Computed values

1. YTiSO6 (P312), on the lattice of LaTiSO6: DFT (PBE) density of states within about 0.2 eV of the Fermi level 0.467 states/eV per atom, spin polarisation near the Fermi level 5.07 %, largest spin moment on one atom 0.120 μB
2. NbBiCa2O6 (Amm2): r2SCAN meta-GGA electron effective mass 0.82 electron masses
3. GaScO3 (R32): DFT (PBEsol) (remark: doubtful) hole mass (harmonic mean over directions) 1.401 m_e
4. NiTi3Si4 (Pm): DFT (PBEsol) density of states within about 0.2 eV of the Fermi level 0.487 states/eV per atom
5. O1-NiO2 (P-3m1), +0.75% biaxial strain in the (0001) plane: r²SCAN+rVV10 (remark: without LO-TO splitting) highest zone-center phonon 674 cm⁻¹
6. WMoSe4 (P-6m2): DFT-LDA formation energy -0.67 eV per atom
7. Zr3HfCN3 (R3m): PET-OMat-S (machine-learned potential) shear modulus (Hill average) 142.0 GPa, Young's modulus (Hill average) 353.9 GPa, elastic constant C11 419.3 GPa, elastic constant C12 133.2 GPa, elastic constant C13 149.1 GPa, elastic constant C33 387.6 GPa
8. WVP2I2 (P-6m2): PET-OMat-S (machine-learned potential) (remark: doubtful: it includes the strain energy of another functional's geometry) formation energy 0.26 eV per atom
9. MoTi (R-3m): LAK volume 17.0 Å³ per atom
10. beta-ZnNi (Pm-3m): DFT (PBE) (remark: doubtful: the cell is unstable against strain in DFT) elastic constant C11 137.7 GPa, elastic constant C12 151.2 GPa, elastic constant C44 105.6 GPa
11. rutile TiO2, under biaxial strain of -0.75% in the (100) plane: GFN1-xTB (tight binding) energy relative to the unstrained cell 0.833 meV/atom, mean in-plane stress, positive in tension -1.899 GPa
12. cubic MoPbO3: r2SCAN meta-GGA density of states within about 0.4 eV of the Fermi level 0.424 states/eV per atom
13. AlTiO3 (R3c): HSE06 hybrid DFT largest spin moment on one atom 0.917 μB
14. Ti2WZrN4 (P-3m1): PET-OMat-S (machine-learned potential) bulk modulus 264 GPa
15. AlGaTa2 (Pmmm), under biaxial strain of -2.25% in the (001) plane, other dimensions fixed: DFT-LDA density of states within about 0.2 eV of the Fermi level 0.388 states/eV per atom, mean Fermi velocity 5.769 10⁵ m/s
16. W2CrCN2 (Amm2): r2SCAN meta-GGA volume 9.6 Å³ per atom
17. Ge4SSe2Te (Pm): DFT-LDA (remark: doubtful: it includes the strain energy of another functional's geometry) formation energy -0.18 eV per atom
18. NiPdGe2 (P2_1/m), under biaxial strain of -3% in the (010) plane: vdW-DF-cx theoretical band gap 0.00 eV
19. WNbTaC3 (P3m1): WC theoretical band gap 0.00 eV
20. Ge2SSe (Pmc2_1), under biaxial strain of +3% in the (001) plane: PBE0@PBE theoretical smallest direct gap 2.443 eV; vs lab value: unstrained Ge2SSe (alloy, Pnma): smallest direct gap 1.38 eV (polarised absorption and photoreflectance)
21. InBTeF4 (F-43m): DFT (PBE) formation energy -1.93 eV per atom
22. MgZnSe2 (Cm), +0.8% biaxial strain in the (100) plane: DFT (PBEsol) electron effective mass 0.14 electron masses
23. MoW2O9 (Cmmm), +3.38% shear deformation between [010] and [100]: DFT (PBEsol) (remark: doubtful: the gap is so narrow that the bands may be inverted) electron effective mass 0.22 electron masses
24. Pt2CoFeB4 (Pm), under biaxial strain of -1.6% in the (100) plane: MACE-MPA-0 (machine-learned potential) (remark: doubtful: it relaxed to a cell whose proportions differ from the given one's by over 8%) energy relative to the unstrained cell 3.886 meV/atom, mean in-plane stress, positive in tension -4.166 GPa
25. Ga3AsSb2 (P3m1), +3% biaxial strain in the (0001) plane: r2SCAN meta-GGA strain normal to the (0001) plane -1.309 %
26. NiCo3Si4 (R3): DFT (PBEsol) density of states within about 0.2 eV of the Fermi level 0.388 states/eV per atom
27. Hf2CaBaO6 (I-42m): r2SCAN meta-GGA density 7.683 g/cm³, mean distance to the nearest neighbour 2.185 Å, lattice constant a 5.731 Å, lattice constant c 8.296 Å, mean distance from the Ba site to its 8 nearest neighbours 2.808 Å
28. PtIrMoW (Pmm2): revPBE (remark: doubtful: it includes the strain energy of another functional's geometry) formation energy -0.30 eV per atom
29. ZnCdMg2O4 (Pm), under biaxial strain of -0.8% in the (001) plane: r2SCAN meta-GGA volume 12.7 Å³ per atom
30. TiZrPb2O6 (P4/mmm): HSE06 hybrid DFT theoretical band gap 2.87 eV
31. GeSi5N8 (I-4), at 8 GPa: DFT (PBEsol) lattice constant a 6.436 Å, lattice constant c 6.483 Å, density 4.021 g/cm³, mean distance to the nearest neighbour 1.734 Å, shortest distance from Ge to its first shell of neighbours 1.817 Å, longest distance from Ge to its first shell of neighbours 1.817 Å
32. layered perovskite MoSr2O4, [100] axis strained uniaxially by +1.2%: PET-OMat-S (machine-learned potential) energy relative to the unstrained cell 0.088 meV/atom, uniaxial stress, positive in tension 0.276 GPa